When orthorhombic Ca6SiN2Se in #65 is calculated with a calculation of effective masses (r2SCAN on HSE06's structure, without spin-orbit coupling), the minimum eigenvalue of the hole effective-mass tensor is 0.16 m₀, the highest hole effective mass in any crystal direction is 0.85 m₀, the splitting between the top two valence bands at the VBM is 0.10 eV, the minimum energy separation to the next conduction band for states near the CBM is 0.09 eV, the smallest separation ΔE_min to the next band for near-edge hole states is 0.03 eV and the average effective mass of the heavier carrier (r2SCAN) is 0.34 m₀.
When RbK2Au3As2 in R-3m is calculated with r2SCAN+rVV10, the E_form is -0.56 eV atom⁻¹.
We ran r2SCAN meta-GGA on rhombohedral Cd3(BO3)2 in #167 and found that its electronic contribution to the dielectric constant from r2SCAN is 3.71.
When K2HgO2 in I4/mmm is calculated with r2SCAN meta-GGA, the density is 4.86 g/cc, the formation energy with respect to competing phases is -224 meV atom⁻¹ and the E_coh per atom is 2.77 eV atom⁻¹.
When hexagonal Y3Ge5 in #189 is calculated with r2SCAN meta-GGA, the E_form is -0.76 eV atom⁻¹.
When Y4Ge2C in I4/mmm is calculated with r2SCAN meta-GGA, the net spin moment is 0.00 μ_B/atom.
When TiBi2 in Fddd is calculated with linear response in r2SCAN, the EPC constant λ is 0.34.
We ran r2SCAN meta-GGA on trigonal Rb2Al2O(BO3)2 in #149 and found that its volume is 14.8 Å³/atom. In the lab, Rb2Al2O(BO3)2 (P21/c) shows a volume of 14.91 Å³/atom (293 K, diffraction).
We ran r2SCAN+rVV10 on orthorhombic IrSbTe in #31 and found that its density is 10.64 g/cc and its E_coh per atom is 4.78 eV atom⁻¹. As measured, IrSbTe (pyrite type, P213) has a density of 11.2 g/cm³ (298 K, ordered, X-ray density).
We ran DD-r2SCANH with spin-orbit coupling on orthorhombic TlCuThSe3 in #63 and found that its lowest direct band-to-band transition energy minus band gap in DD-r2SCANH is 0.13 eV.
We ran linear response in PBEsol on hexagonal CuAu5 in #189 and found that its EPC constant λ is 0.22.
When NaInH4 in Cmcm is calculated with r2SCAN+rVV10, the density is 2.71 g/cc, the formation energy with respect to competing phases is 78 meV atom⁻¹ and the E_coh per atom is 2.22 eV atom⁻¹.